Computed values

With EAM (force field), we obtain for bcc Ta ((001) plane strained biaxially by -1.5%) a cell volume per atom of 17.8 A^3/atom. In experiments on unstrained Ta (Im-3m), the volume is 18.01 Å³/atom (diffraction).
Calculations on SeTeZn2 (P-4m2) with PBEsol yield an a-axis length of 4.147 Å, a c of 5.842 Å, a density of 5.576 g/cc, an average nearest-neighbor distance of 2.507 Å, a smallest first-neighbour distance of selenium of 2.476 Å and a distance from Se to its farthest first-shell neighbor of 2.476 Å.
With PBEsol, we obtain for wurtzite ZnS (P63mc) (-3% uniaxial strain along [0001]) (remark: without LO-TO splitting) a highest phonon wavenumber at q = 0 (without LO–TO splitting) of 352 cm-1. In experiments on unstrained ZnS (F-43m), the highest zone-centre phonon is 277.5 cm⁻¹ (16 K, Raman scattering).
With GFN1-xTB (tight binding), we obtain for hexagonal GaN a cell volume per atom of 13.0 A^3/atom. As measured, it has a volume of 11.52 Å³/atom (diffraction).
Calculations on BaZn (Pm-3m) with revPBE+D3(BJ) yield a density of states within about 0.2 eV of the Fermi energy of 0.743 states/eV per atom and a mean magnitude of the group velocity on the Fermi surface of 6.207 10⁵ m/s.
With SCC-DFTB (tight binding), we obtain for 3C-Ag a cell volume per atom of 19.3 A^3/atom. Measurements on it find a volume of 17.05 Å³/atom (293 K, diffraction).
With PBEsol, we obtain for alpha-N2SZr2 ((0001) plane strained biaxially by +1.5%) a compression modulus of 155 GPa.
Calculations on GaBAs2 (R3m) (-1.5% biaxial strain in the (0001) plane) with LAK yield a strain-induced change in total energy of 5.668 meV per atom and an average in-plane normal stress (+ tensile, − compressive) of -3.297 GPa.
With PBEsol, we obtain for GeMgY (P63/mmc) a compression modulus of 69 GPa.
With LDA, we obtain for brucite (H2MgO2) a cell volume per atom of 7.4 A^3/atom. As measured, it has a volume of 8.15 Å³/atom (diffraction).
Calculations on AlInNSb (P3m1) with HSE03 yield a calculated Eg of 0.00 eV.
With r²SCAN+D3(BJ), we obtain for MgZnTe2 (P-4m2) (remark: doubtful: it includes the strain energy of another functional's geometry) a mixing energy relative to ZnTe and MgTe in the F-43m structure of 19.70 meV per atom.
Calculations on B3 BeTe ((001) plane strained biaxially by -0.8%) with PBEsol+D3 yield a cell volume per atom of 21.5 A^3/atom.
Calculations on alpha′-Ag3In (Pm-3m) with PBEsol+D3(BJ) yield a cell volume per atom of 16.9 A^3/atom. As measured, it has a volume of 17.79 Å³/atom (diffraction).
With r²SCAN, we obtain for rhombohedral GeTe ((0001) plane strained biaxially by +2%) a cell volume per atom of 28.5 A^3/atom. Measurements on unstrained GeTe (Fm-3m) find a volume of 27.16 Å³/atom (diffraction).
With r²SCAN, we obtain for famatinite Cu3S4Sb (I-42m) (12 GPa) a cell volume per atom of 17.2 A^3/atom. As measured, Cu3S4Sb (I-42m) at ambient pressure has a volume of 19.55 Å³/atom (diffraction).